Computed values

Crystal & Space group & Case & experimental value & Theory & Result \\
\hline
KScGeS$_{4}$ & P2$_{1}$, monoclinic & - & - & GW (G₀W₀@r2SCAN) & calculated VBM–CBM gap 3.75 eV \\
KZnBi$_{2}$ & I4/mmm, tetragonal & - & - & r2SCAN+rVV10 & bulk modulus 26 GPa \\
tricalcium tungstate (Ca$_{3}$WO$_{6}$) & R$\bar{3}$, rhombohedral & - & - & PBEsol, fully quasi-harmonic & fully quasi-harmonic average linear thermal expansivity at 300 K using the PBEsol functional 9.0 10⁻⁶/K \\
CaTa$_{2}$B$_{6}$ & P6/mmm, hexagonal & - & - & PBE & bulk modulus 218 GPa \\
magnesium thioaluminate (MgAl$_{2}$S$_{4}$) & R$\bar{3}$m, rhombohedral & - & MgAl2S4 (Pnma): optical gap = 4.33 eV (at 13 K, by optical absorption, on a single crystal) & an optimally tuned hybrid & calculated VBM–CBM gap 3.85 eV \\
Ca2AsI & R-3m & - & - & HSEsol & calculated min. direct gap 2.52 eV; calculated band gap with SOC 2.03 eV; crystal density 3.88 g/cm^3; formation energy with respect to competing phases -36 meV atom⁻¹ \\
Mn2ZrW2I14 & C2 & - & - & r2SCAN+U+rVV10 & calculated VBM–CBM gap 1.77 eV \\
NaZnH$_{3}$ & Pbcm, orthorhombic & - & - & r2SCAN & net magnetic moment μ 0.00 Bohr magnetons per atom \\
cesium metaniobate (CsNbO$_{3}$) & C2/m, monoclinic & - & - & r2SCAN & calculated VBM–CBM gap 3.32 eV \\
WMo$_{4}$N$_{3}$ & P$\bar{6}$m2, hexagonal & - & - & r2SCAN & crystal density 10.98 g/cm^3; cohesive energy per atom 5.98 eV atom⁻¹; DOS at the Fermi level 0.588 per eV per atom \\
strontium lutetium oxide (SrLu$_{2}$O$_{4}$) & Fd$\bar{3}$m, cubic & - & - & r2SCAN & average volume per atom 15.9 Å³ per atom \\
silver aluminium oxide (AgAlO$_{2}$) & P6$_{3}$/mmc, hexagonal & temperature: 300 & - & Boltzmann equation in PET-MAD (on a structure that the potential relaxed and DFT didn't) & mean free path above which phonons carry half of the heat at 300 K (Boltzmann transport, machine-learned potential) 45.9 nm \\